Computed values

We ran r2SCAN on CoMnNiPt [Pmmm] (biaxially strained by +1.5% in the (001) plane) and found that its volume is 13.0 Å³ per atom.

We ran r²SCAN+D4 on ordered GaP₀.₈Sb₀.₂ [Imm2] and found that its volume is 21.5 Å³ per atom.

We ran PBEsol on Ni₂RhTa [P4/mmm] and found that its volume is 12.7 Å³ per atom.

When ZrN [P-62m] (+2.4% biaxial strain in the (0001) plane) is calculated with r2SCAN, the volume is 13.7 Å³ per atom. In experiments on unstrained ZrN (Fm-3m), the volume is 11.99 Å³/atom (diffraction).

We ran HSE06 on AuNi₂ [I4/mmm] (remark: doubtful: the cell isn't fully relaxed) and found that its volume is 13.9 Å³ per atom.

We ran PBEsol on Nb6IrPt [Pm-3] and found that its volume is 16.8 Å³ per atom.

When Na2TlCl3 [Immm] is calculated with r2SCAN, the volume is 26.3 Å³ per atom.

When Ga2Te3 [Imm2] is calculated with r2SCAN, the volume is 32.3 Å³ per atom.